First-principles data

formula & space group & lab value & method & result \\
\hline
Pb$_{2}$Si & I$\bar{4}$m2 & - & PET-OMat-S (machine-learned potential) & bulk modulus K 36 GPa \\
A15 V$_{3}$Ga & - & band gap 0 eV (a metal, no gap) & mBEEF & calculated energy gap 0.00 eV \\